DFT results

crystal, symmetry, system, functional, remark, result, measured
B3 BeTe, -, -1% uniaxial strain along [001], HSE06 hybrid DFT, -, computed bandgap energy 2.59 eV, "unstrained BeTe (zinc blende, F-43m): band gap 2.8 eV (300 K, indirect, optical reflection)"
BaPtGa, P-6m2, -, r2SCAN meta-GGA, -, electrical resistivity at 300 K 42.9 micro-ohm cm, -
orthorhombic Co4Ni, Immm, -, HSE06 hybrid DFT, doubtful: the cell isn't fully relaxed, net magnetic moment μ 1.75 Bohr magnetons per atom, -
monoclinic Ti4CN3, P2/m, -, HSE12, -, computed bandgap energy 0.00 eV, -
monoclinic CaSF, C2/m, on the lattice of BaSF, PET-MAD-S 1.6 (machine-learned potential), -, lowest zone-center optical phonon frequency (negative if imaginary) -73.19 cm-1, -
orthorhombic TiTaNi, Fmmm, -, r2SCAN meta-GGA, -, E_f -0.27 eV/atom, -
hexagonal CaAgBi, P63mc, -, WC, -, lowest zone-center optical phonon frequency (negative if imaginary) 58.59 cm-1, -
tetragonal CuSc3N2S2, P-4m2, -, DFT (PBEsol), -, lowest zone-center optical phonon frequency (negative if imaginary) 56.91 cm-1, -
cubic perovskite CaSnO3, -, -, TASK, -, computed minimum direct band gap 4.558 eV, -
rhombohedral MgIn2SnO6, R3, -0.5% uniaxial strain along [1-100], PET-OMAD-S+D3(BJ) (machine-learned potential), -, average volume per atom 11.8 Å³ per atom, -
WOI4, P-1, -, r²SCAN+rVV10, -, calculated density 6.338 g/cm^3; mean nearest-neighbour distance 2.429 Å; average distance between each I atom and its closest neighbour 2.695 Å, -
cubic Fr2TlScCl6, Fm-3m, -, PET-MAD-S 1.6+D3(BJ) (machine-learned potential), -, E_f -2.25 eV/atom, -
trigonal Al2WO6, P-31m, -2.4% biaxial strain in the (0001) plane, DFT (PBEsol), -, average volume per atom 9.1 Å³ per atom, -
D022 VPd3, I4/mmm, +2% biaxial strain in the (001) plane, MEAM (force field), -, elastic strain energy 4.491 meV atom⁻¹; average in-plane stress (σ_xx + σ_yy)/2 (tensile > 0) 2.702 GPa, -
rhombohedral Sb, -, -1.5% biaxial strain in the (10-10) plane, r2SCAN meta-GGA, without LO-TO splitting, ω_max(Γ) 156 cm-1, "unstrained Sb (rhombohedral beta-phase (grey arsenic type), R-3m): highest zone-centre phonon 149.2 cm⁻¹ (Raman spectroscopy)"
orthorhombic HfRh, Pmma, -, PBEsol+DMFT, -, largest persistent d-electron local moment in the paramagnet 0.052 μB; largest equal-time local magnetic moment of any d shell 1.231 μB; mass enhancement m*/m 1.049, -
CoAl2, Fm-3m, -, SevenNet-l3i5 (machine-learned potential), without LO-TO splitting, ω_max(Γ) 277 cm-1, -
HfWMo2Te8, C2, -, SCAN, doubtful: it includes the strain energy of another functional's geometry, E_f -0.25 eV/atom, -
cubic Ni3PdC, Pm-3m, -, HISS, -, lowest zone-center optical phonon frequency (negative if imaginary) -215.7 cm-1, -
triclinic InSe3, P1, -, PET-OMat-S+D3(BJ) (machine-learned potential), -, Voigt–Reuss–Hill shear modulus 10.28 GPa; VRH-averaged elastic modulus E 26.56 GPa; isotropic Poisson ratio (VRH) 0.292, -
SiC, Amm2, -, DFT (PBEsol), -, N(E) within ~0.2 eV of E_F 0.370 states/eV per atom, -
TaW2Nb, Immm, -, HSE06 hybrid DFT, -, average volume per atom 16.7 Å³ per atom, -
Heusler MnPd2In, -, at 2.5 GPa, HSE06 hybrid DFT, -, average volume per atom 16.2 Å³ per atom, -
rhombohedral Cd4S2SeTe, R3m, +0.75% uniaxial strain along [1-100], Stillinger-Weber (force field), -, lowest zone-center optical phonon frequency (negative if imaginary) 47.18 cm-1, -